We ran PET-MAD-S 1.6 (machine-learned potential) on rhombohedral Ti<sub>2</sub>Ge [R-3m, #166] and found that its atomic volume is 18.1 Å³/atom. When monoclinic Ti<sub>7</sub>NiSi<sub>8</sub> [Pm, #6] (-2.25% (001) biaxial strain) is calculated with PET-OMat-S (machine-learned potential), the E<sub>strained</sub> − E<sub>unstrained</sub> is 13.31 meV atom⁻¹ and the average in-plane stress (tensile positive) is -6.608 GPa. We ran rev-vdW-DF2 on SbBN2 [Pmmn] (on the lattice of AlBN2) and found that its ⟨d<sub>NN</sub>⟩ is 1.508 Å and its ⟨d⟩ from the Sb site to its 3 NNs is 1.917 Å. We ran DFT (PBE) on orthorhombic IrMoO<sub>5</sub> [Amm2, #38] (remark: doubtful: it includes the strain energy of another functional's geometry) and found that its formation energy is -1.26 eV/atom. We ran SevenNet-0 (machine-learned potential) on orthorhombic AgCu<sub>2</sub>Sn [Amm2, #38] and found that its lowest optical phonon frequency at Γ (imaginary shown as negative) is 33.56 cm⁻¹. We ran rigid-ion Morse (force field) on rhombohedral Al<sub>2</sub>ZnO<sub>4</sub> [R3m, #160] and found that its atomic volume is 9.6 Å³/atom. As measured, Al2ZnO4 (Fd-3m) has a volume of 9.44 Å³/atom (diffraction). We ran r2SCAN meta-GGA on trigonal Zr<sub>6</sub>C<sub>5</sub>N [P-3m1, #164] and found that its computed band-gap energy is 0.00 eV. When rock salt PbS (+1.2% uniaxial deformation along [001]) is calculated with PET-OMat-S (machine-learned potential) (remark: without LO-TO splitting), the highest phonon wavenumber at q = 0 (without LO–TO splitting) is 42 cm⁻¹. Measurements on unstrained PbS (Fm-3m) find a highest zone-centre phonon of 65.04 cm⁻¹ (300 K, zone-centre TO phonon). When rhombohedral ordered K<sub>0.5</sub>Na<sub>0.5</sub>F [R-3m, #166] is calculated with SevenNet-0+D3(BJ) (machine-learned potential), the atomic volume is 15.5 Å³/atom. When orthorhombic GaAlBAs<sub>3</sub> [C222<sub>1</sub>, #20] is calculated with MACE-MPA-0 (machine-learned potential), the atomic volume is 20.1 Å³/atom. We ran DFT (PBEsol) on hexagonal ordered Sn<sub>0.5</sub>Ge<sub>0.5</sub> [P6<sub>3</sub>mc, #186] (ε = +2.4% along [0001], all other strain components zero) and found that its D(E) averaged from about 0.2 eV below to about 0.2 eV above E<sub>F</sub> is 0.060 states/eV per atom. We ran PBE+D3 on orthorhombic Ba<sub>2</sub>CaAs<sub>2</sub> [Cmc2<sub>1</sub>, #36] ((001) biaxial strain, ε<sub>∥</sub> = +3.6%, ε<sub>⊥</sub> = 0) and found that its computed minimum direct band gap is 1.214 eV. We ran SevenNet-l3i5 (machine-learned potential) on L12 Pt<sub>3</sub>In [Pm-3m, #221] ((111) biaxial strain, ε<sub>∥</sub> = +1.6%, ε<sub>⊥</sub> = 0) and found that its E<sub>strained</sub> − E<sub>unstrained</sub> is 10.55 meV atom⁻¹ and its average in-plane stress (tensile positive) is 6.028 GPa. We ran HSE06 hybrid DFT on hexagonal LaPbPI<sub>2</sub> [P-6m2, #187] and found that its computed minimum direct band gap is 0.617 eV. We ran PET-OMat-S (machine-learned potential) on Na2Be3S4 [P-6m2] (+2.4% biaxial strain in the (0001) plane, other dimensions held) and found that its E<sub>strained</sub> − E<sub>unstrained</sub> is 10.72 meV atom⁻¹ and its average in-plane stress (tensile positive) is 3.320 GPa. When Sn4AsF4Cl [Cm] (at 6 GPa) is calculated with rev-vdW-DF2, the length of lattice vector a is 8.792 Å, the lattice parameter b is 7.258 Å, the c-axis lattice parameter is 5.616 Å, the density is 6.131 g/cm3, the ⟨d<sub>NN</sub>⟩ is 2.325 Å and the d<sub>min</sub>(As–first shell) is 2.718 Å. We ran DFT-LDA on trigonal GaAlPSb [P3m1, #156] and found that its incompressibility is 70 GPa. We ran DFT (PBE) on monoclinic RuPdIr<sub>2</sub>Ge<sub>4</sub> [Pm, #6] and found that its D(E) averaged from about 0.2 eV below to about 0.2 eV above E<sub>F</sub> is 0.389 states/eV per atom. We ran MACE-MPA-0 (machine-learned potential) on orthorhombic Sn<sub>2</sub>ZrTiO<sub>6</sub> [Amm2, #38] and found that its atomic volume is 15.2 Å³/atom. We ran WC on Tl3AsSe3 [R3m] (-2% biaxial strain in the (10-10) plane) and found that its atomic volume is 28.0 Å³/atom. Experiment gives unstrained Tl3AsSe3 (R3m) a volume of 28.50 Å³/atom (diffraction). We ran r2SCAN+rVV10 on monoclinic SnReSe<sub>2</sub>Te<sub>2</sub> [Pm, #6] and found that its D(E) averaged from about 0.2 eV below to about 0.2 eV above E<sub>F</sub> is 0.442 states/eV per atom. When zinc blende AlP [F-43m, #216] is calculated with DFT (PBE), the average electronic part of the relative permittivity is 8.146, the static refractive index n(0) averaged over directions is 2.854 and the birefringence (n<sub>e</sub> − n<sub>o</sub>) is 0.000. In experiments on it, the electronic permittivity is 7.54 and the refractive index is 3 (zincblende, 300 K). When a sheet of As2Se3 (+1.2% uniaxial strain in its plane, at right angles to a shortest lattice vector) is calculated with DFT (PBEsol), the ionization potential (IP) is 5.24 eV. We ran DFT (PBE) on PrPd2Sb2 (praseodymium palladium antimonide) [I4/mmm] and found that its magnetic moment per atom is 0.47 μB/atom.